DFT results

[HSE06] NH4AgMg2F6 (I-42m): heat of formation = -2.12 eV atom⁻¹
[r2SCAN] Ti7Sn3O20 (Cmmm): magnetic moment per atom = 0.00 Bohr magnetons per atom
[PBE0] Ba2Mg(BO3)2 (R-3m): Eg^PBE0 = 7.48 eV
[HSE06+D3] MgCdGe2N4 (Pc): calculated band-gap energy = 3.17 eV
[r2SCAN+rVV10] Na3ScF6 (P21/c), (111) surface: surface formation energy = 0.61 J/m²
[r2SCAN] Ag3BiCu3O8 (C2/m): largest local moment = 0.41 μ_B, saturation magnetisation μ_0M_s = 0.05 T, magnitude of the spin polarization at the Fermi level = 45 %, energy of the lowest non-ferromagnetic order relative to the ferromagnetic state = -7 meV per magnetic atom
[r2SCAN] Ti26Pd27Sn25 (R3): heat of formation = -0.60 eV atom⁻¹
[r2SCAN+rVV10] ThZrBi (P4/nmm): D_calc = 10.51 g/cm³, energy relative to competing phases = 7 meV/atom, cohesive energy = 5.49 eV atom⁻¹, DOS(EF) = 0.59 per eV per atom
[r2SCAN] YAgGe2Se4 (Fmm2): magnetic moment per atom = 0.00 Bohr magnetons per atom
[r2SCAN] La5NSe4 (C2/m), (10-1) surface: r2SCAN E_ads(NH3, molecular) = -0.77 eV
[r2SCAN] Ag2BiCu4O8 (P2/m): largest local moment = 0.52 μ_B, saturation magnetisation μ_0M_s = 0.00 T, magnitude of the spin polarization at the Fermi level = 0.00 %, energy of the lowest non-ferromagnetic order relative to the ferromagnetic state = -12 meV per magnetic atom
[r2SCAN+rVV10] LaBiSe (P4/nmm): D_calc = 8.07 g/cm³, energy relative to competing phases = -73 meV/atom, cohesive energy = 4.84 eV atom⁻¹, DOS(EF) = 0.06 per eV per atom
[r2SCAN] Cs2Na10Pt14Cu8Zn (C2/m): magnetic moment per atom = 0.00 Bohr magnetons per atom
[HSE06] CuNbO3 (C2/m): calculated direct band gap = 2.25 eV; vs measured: smallest direct gap 2.09 eV (powder, diffuse reflectance)
[r2SCAN+U] SrMgVO5 (P2_12_12_1): shear elastic modulus = 43 GPa, Young's modulus = 105 GPa
[r2SCAN] CuVO4 (Imma): heat of formation = -1.64 eV atom⁻¹
[r2SCAN] Pb5Tc2O12 (Cmcm): magnetic moment per atom = 0.00 Bohr magnetons per atom
[r2SCAN] LuPtPb (F-43m): shear elastic modulus = 33 GPa, Young's modulus = 90 GPa
[r2SCAN] YCuMg3S5 (C2/m): heat of formation = -1.60 eV atom⁻¹
[r2SCAN+rVV10] (CO2)(TeF6) (P-1), (102) surface plane: surface formation energy = 0.10 J/m²
[r2SCAN] BaTiO3 (Pnma): D_calc = 5.16 g/cm³, energy relative to competing phases = 139 meV/atom, cohesive energy = 6.32 eV atom⁻¹; vs measured: BaTiO3 (P4mm): density 5800 kg/m³, or 5.8 g/cm³ (literature input to plate model)
[r2SCAN] Ti2Fe3Al (P6_3/mmc): shear elastic modulus = 86 GPa, Young's modulus = 214 GPa
[r2SCAN] NiPt2 (P-3m1): bulk modulus B = 232 GPa
[the study of a defect (r2SCAN+rVV10, against HSE06's band edges)] realgar (As4S4) (P21/c), interstitial H: defect formation energy at mid-gap under the most favorable growth conditions = 1.53 eV
[HSEsol] Cs4CuInGe2S8 (C2): calculated band-gap energy = 3.35 eV
[HSE06, with the vacuum from r2SCAN+rVV10] NbVO5 (Pnma), (100) surface: HSE06 ionization potential = 9.40 eV, E_vac − E_CBM (HSE06, most stable face) = 6.13 eV
[r2SCAN] Sr5La2Pd17 (P3m1), neutral vacant Pd site, Pd-rich: defect formation energy = 1.16 eV
[r2SCAN+rVV10] Cs2NdCl5 (Pnma): D_calc = 3.55 g/cm³, energy relative to competing phases = 31 meV/atom
[r2SCAN+U] MnPdTeO6 (P312): heat of formation = -1.22 eV atom⁻¹
[r2SCAN+rVV10] Al2BiAs (I-42d): shear elastic modulus = 34 GPa, Young's modulus = 86 GPa
[r2SCAN] TaNi (P4/nmm): mean formation energy of a set of vacancies = 2.36 eV
[G₀W₀@r2SCAN] LiC32O4N2H33 (P1): calculated smallest direct gap from G0W0 with spin-orbit coupling = 4.43 eV, calculated energy of the minimum direct gap above Eg in G₀W₀ with SO coupling = 0.00 eV